DFT results

formula, symmetry, functional, V/N [Å³ per atom], observed
monoclinic Co2Ni3, No. 12, PBEsol, 10, -
monoclinic Au2AlGaGe2Se8, No. 5, PET-MAD-S 1.6 (machine-learned potential), 25, -
monoclinic Y8C2SeS3, No. 12, r2SCAN, 23, -
trigonal Na2O, No. 164, PBEsol, 19, Na2O (Fm-3m): volume = 14.25 Å³/atom (diffraction)
monoclinic BeP2, No. 15, PBEsol, 16, -
monoclinic LuScCF2, No. 12, HSE06, 13, -
Cd4SeTe3, Amm2, r2SCAN, 34, -
monoclinic TiSiNbGe3, No. 5, PBEsol, 15, -
monoclinic PbSn4Se5, No. 12, MACE-MPA-0 (machine-learned potential), 28, -
trigonal Pd2Au7, No. 162, PBEsol, 17, -
tetragonal WMnRh6, No. 123, PBEsol, 14, -
tetragonal LaAu2GaSi, No. 129, PBEsol, 20, -
Hf2Fe2IrRhIn2, P-4m2, HSE12, 16, -
rhombohedral Zr3N2, No. 167, PBEsol, 14, -
tetragonal RbKZrCl6, No. 82, MACE-MPA-0+D3(BJ) (machine-learned potential), 29, -
tetragonal Co2B, No. 140, CHGNet 0.3.0 (machine-learned potential), 9, volume = 8.85 Å³/atom (diffraction)